First-principles data

* CuGeO2, sheet: revPBE (remark: doubtful) density of states within about 0.2 eV of the Fermi level 0.234 states/eV per atom
* NiFe (P4mm, no. 99), Cmm2 symmetry before relaxation: optB88-vdW density of states within about 0.2 eV of the Fermi level 0.786 states/eV per atom, spin polarisation near the Fermi level -42.25 %, largest spin moment on one atom 2.597 μB [experiment: NiFe (alloy, Fm-3m): ordered moment = 2.6 μB (for Fe, neutron diffuse scattering)]
* PtAuIn2Ge2 (R-3m, no. 166), uniaxial strain ε = +0.8% along [11-20]: PBE density of states within about 0.2 eV of the Fermi level 0.399 states/eV per atom, energy relative to the unstrained cell 0.148 meV/atom, uniaxial stress, positive in tension 0.286 GPa
* Zr2Ir (I4/mcm, no. 140), (001)-plane biaxial strain: -0.5%: WC density of states within about 0.2 eV of the Fermi level 1.074 states/eV per atom
* NbNiAl2 (I-4m2, no. 119), uniaxial ε_[100] = +2%, ε⊥ = 0: PBE density of states within about 0.2 eV of the Fermi level 0.875 states/eV per atom, mean Fermi velocity 2.863 10⁵ m/s, energy relative to the unstrained cell 2.955 meV/atom, uniaxial stress, positive in tension 3.471 GPa
* Ru (Fm-3m): SCAN density of states within about 0.2 eV of the Fermi level 1.010 states/eV per atom, mean Fermi velocity 7.130 10⁵ m/s
* NbWCSi (Pmm2, no. 25): PBEsol density of states within about 0.2 eV of the Fermi level 0.438 states/eV per atom, mean Fermi velocity 4.045 10⁵ m/s
* HfRuNbN3 (Imm2, no. 44), at 16 GPa: PBE density of states within about 0.2 eV of the Fermi level 0.309 states/eV per atom
* hcp copper: PBE density of states within about 0.2 eV of the Fermi level 0.334 states/eV per atom, mean Fermi velocity 9.582 10⁵ m/s, energy relative to the fcc structure 6.68 meV/atom
* MoAlB MAB phase, at 10 GPa: PBEsol density of states within about 0.2 eV of the Fermi level 0.228 states/eV per atom
* TiVO4 (Cmmm, no. 65): r2SCAN density of states within about 0.2 eV of the Fermi level 0.450 states/eV per atom, spin polarisation near the Fermi level 100 %, largest spin moment on one atom 1.014 μB
* TiMoNb3Ru5 (Pm): PW91 density of states within about 0.2 eV of the Fermi level 0.678 states/eV per atom